First-principles data

## Ag2BiSn (P-6m2)
PET-MAD-S 1.6 (machine-learned potential) results
single-crystal elastic constant C44: 1.73 GPa
Poisson's ratio νH in the Hill approximation: 0.472
polycrystalline longitudinal sound velocity: 2.678 km s⁻¹
shear sound speed (polycrystalline): 0.616 km s⁻¹
ΘD (elastic): 73.02 K

## trigonal lithium niobate, ε_[11-20] = -1%, uniaxial
PET-MAD-S 1.6+D3(BJ) (machine-learned potential) results
strain energy per atom: 0.582 meV/atom
uniaxial stress (+ tensile, − compressive): -1.777 GPa

## ordered Mg0.5Zn0.5O (P3m1), ε_[0001] = -3%, uniaxial
PBEsol results
minimum optical phonon frequency ω_min at the Γ point (imaginary modes negative): 136.1 cm-1

## Hg2Cd2S3Se (P3m1), -1% biaxial strain in the (11-20) plane
SevenNet-0 (machine-learned potential) results
volume per atom: 27 Å³ per atom

## Ta2CN (P3m1), -1% biaxial strain in the (0001) plane
rev-vdW-DF2 results
DOS near EF (about ±0.2 eV): 0.568 states/eV per atom
mean magnitude of the group velocity on the Fermi surface: 3.569 10⁵ m/s

## ScCu2AlO4 (P-3m1)
PBEsol results
single-crystal elastic constant C33: 476.4 GPa
single-crystal elastic constant C44: 25.92 GPa
Poisson's ratio νH in the Hill approximation: 0.342
polycrystalline longitudinal sound velocity: 6.968 km s⁻¹
shear sound speed (polycrystalline): 3.415 km s⁻¹
ΘD (elastic): 509.2 K

## ordered CaMo0.5W0.5O4 (I-4)
PET-MAD-S 1.6 (machine-learned potential) results
remark: without LO-TO splitting
highest Γ-point phonon frequency: 913 cm-1

## Mn3Al (I4/mmm)
PBEsol results
calculated band-gap energy: 0.0 eV

## ordered In0.5Al1.5O3 (R-3), at the lattice parameters of InGa3O6
PBEsol results
mean nearest-neighbour (NN) spacing: 1.962 angstrom
⟨dNN⟩ (Al site, 6-fold coordination): 2.009 angstrom

## ordered Sn0.375Ge0.625 (Pm), +0.5% isotropic strain within the (001) plane
PET-OMAD-S (machine-learned potential) results
volume per atom: 27 Å³ per atom

## BaMnSb2 (I4/mmm), ε_[001] = -0.75%, uniaxial
r2SCAN+rVV10 results
volume per atom: 30 Å³ per atom
experiment: unstrained BaMnSb2 (I4/mmm): volume = 31.22 Å³/atom (diffraction)

## HfAuGa (P-6m2)
vdW-DF-C09 results
DOS near EF (about ±0.2 eV): 0.461 states/eV per atom

## ZrTaCl6 (Fm-3m)
PBE results
volume per atom: 29 Å³ per atom

## rock-salt GeSe (Fm-3m)
PBEsol results
volumetric mass density: 5.881 g/cm3
mean nearest-neighbour (NN) spacing: 2.776 angstrom
lattice parameter along the a axis: 5.553 angstrom
⟨dNN⟩ (Se site, 6-fold coordination): 2.776 angstrom
experiment: a = 5.73 Å (high-temperature cubic B1); GeSe (orthorhombic, Pnma): density = 5.52 g/cm³

## TaNb5P6 (Pmm2)
PBEsol results
DOS near EF (about ±0.4 eV): 0.281 states/eV per atom

## ordered NaBiS1.5Se0.5 (Imm2), under uniaxial strain of -3.6% in the [010] direction, other dimensions fixed
PBE results
mean nearest-neighbour (NN) spacing: 2.798 angstrom
distance from sodium to the closest atom in its first coordination shell: 2.795 angstrom
first-shell Na bond distance (max.): 3.198 angstrom

## Nb4C3N (Pm-3m)
PBEsol results
B0: 325 GPa

## BaTiO2S (P4/mmm), at a pressure of 10 GPa
PBE results
lattice parameter along the a axis: 4.033 angstrom
cell length c: 4.671 angstrom
volumetric mass density: 5.447 g/cm3
mean nearest-neighbour (NN) spacing: 2.247 angstrom
⟨dNN⟩ (Ti site, 4-fold coordination): 2.017 angstrom

## TiTa3Nb2C3 (Cm), +2% isotropic strain within the (001) plane
PBEsol results
volume per atom: 14 Å³ per atom

## CdScAlTe4 (I-4), at the lattice parameters of CdAlGaTe4
PBEsol results
mean nearest-neighbour (NN) spacing: 2.668 angstrom
⟨dNN⟩ (Sc site, 4-fold coordination): 2.772 angstrom

## HfSeTe, sheet, +4.8% biaxial strain in its plane
PBE results
remark: without LO-TO splitting
highest Γ-point phonon frequency: 183 cm-1

## Si3As3N (P6_3/m), -1.5% isotropic strain within the (0001) plane
LDA results
remark: doubtful: the gap is so narrow that the bands may be crossed or inverted
calculated band-gap energy: 0.1 eV

## CsKPtCl3Br3 (R3m), at the lattice parameters of CsRbPtCl3Br3
PET-MAD-S 1.6 (machine-learned potential) results
B0: 11 GPa

## ordered KTa0.5Nb0.5O3 (Fm-3m)
PBEsol results
Hill-averaged shear modulus GH: 123.8 GPa
aggregate Young's modulus Y (VRH): 307.1 GPa
ΔE relative to Pmm2: 0.84 meV/atom
Poisson's ratio νH in the Hill approximation: 0.240
polycrystalline longitudinal sound velocity: 7.857 km s⁻¹